Computed values

[PBEsol+DMFT] Ti₄NbCo₅ in P4/mmm, at 1.5 GPa: computed bandgap energy = 0.00 eV
[DFT-HSE06] Cd3ZnTe4 in Amm2, -3% uniaxial strain along [100]: computed min. direct gap = 1.442 eV, E_strained − E_unstrained = 4.460 meV/atom, axial stress under uniaxial loading (tensile positive) = -1.419 GPa
[DFT-r2SCAN] LiAlTe₂O₈ in C2/m: density ρ = 4.626 g/cm3, ⟨d_NN⟩ = 1.834 angstrom, a = 8.441 angstrom, unit cell dimension b = 5.539 angstrom, cell length c = 6.411 angstrom, β (conventional cell) = 92.45 degrees
[DFT-PBEsol] CaF₂ in P4₂/mnm: V/N = 15.7 A^3/atom; vs experimental value: CaF2 (Fm-3m): volume 13.58 Å³/atom (diffraction)
[DFT-HSE06] Mg3La in P63/mmc: computed bandgap energy = 0.00 eV; vs experimental value: Mg3La (Fm-3m): band gap 0 eV (a metal, no gap)
[r2SCAN+rVV10] Au₂NiIn in I4̄m2: DOS near E_F (about ±0.2 eV) = 0.442 states/eV per atom, avg. Fermi velocity v_F = 7.097 10⁵ m/s
[DFT-PBEsol] Cs₂Mg₂PBi in P4mm: elastic stiffness coefficient c13 = 10.84 GPa, elastic stiffness coefficient c33 = 24.03 GPa, elastic stiffness coefficient c44 = 10.20 GPa, isotropic Poisson ratio (VRH) = 0.203, polycrystalline longitudinal sound velocity = 2.850 km/s, aggregate shear-wave velocity V_S = 1.740 km/s
[HISS] CaLa₂Pd₃ in P4/mmm: V/N = 24.4 A^3/atom
[DFT-PBEsol] ordered Sr₀.₅Ca₀.₅Cd in Fm3̄m: bulk modulus = 32 GPa
[DFT-PBEsol] ordered AlP₀.₈As₀.₂ in Imm2 (remark: doubtful): static dielectric constant κ = 10.7
[PET-MAD-S 1.6 (machine-learned potential)] ZnAl₆SiN₈ in P4̄2m: softest optical mode frequency at q = 0 (negative if unstable) = 183.6 cm^-1, average lattice thermal conductivity at 300 K = 62.02 W/m·K, lattice thermal conductivity perpendicular to the c axis at 300 K = 65.83 W/m·K, c-axis lattice thermal conductivity at 300 K = 54.39 W/m·K, mean phonon thermal conductivity κ_ph at 300 K, excluding phonon-isotope scattering = 65.00 W/m·K
[PET-OMAD-S+D3(BJ) (machine-learned potential)] Ba₆ZrS₈ in Fm3̄m: V/N = 30.9 A^3/atom
[DFT-PBEsol] Al₂SnSe in I4̄2d: isotropic shear modulus μ (Hill approximation) = 24.05 GPa, isotropic Young's modulus in the Voigt–Reuss–Hill (VRH) scheme = 62.28 GPa, elastic stiffness coefficient c11 = 70.27 GPa, elastic stiffness coefficient c12 = 42.67 GPa, elastic stiffness coefficient c13 = 38.92 GPa, elastic stiffness coefficient c33 = 74.02 GPa
[DFT-PBEsol] CuNiSn4 in R-3m: DOS near E_F (about ±0.2 eV) = 0.362 states/eV per atom
[DFT-PBEsol] LaOsSi₃ in I4mm, -1% biaxial strain in the (001) plane: V/N = 17.7 A^3/atom
[evGW0@PBEsol] ordered RhAsSe₀.₂₅S₀.₇₅ in R3: computed bandgap energy = 1.79 eV